Computed values

We ran DFT (LDA) on ScGe$_{2}$SbTe$_{5}$ (P3m1) (remark: doubtful: it includes the strain energy of another functional's geometry) and found that its heat of formation is -0.39 eV per atom. We ran TPSS on PbNbO$_{3}$ (Pm$\bar{3}$m) and found that its heat of formation is -2.05 eV per atom. We ran DFT-PBEsol on Ge7Si3 (R3m) and found that its heat of formation is 0.01 eV per atom. When Mg2SiO4 (Pbam) is calculated with PBE+D4 (remark: doubtful: it includes the strain energy of another functional's geometry), the heat of formation is -2.70 eV per atom. In experiments on Mg2SiO4 (Pnma), the formation enthalpy is -2177 kJ/mol (298 K, Kubaschewski's thermochemical tables).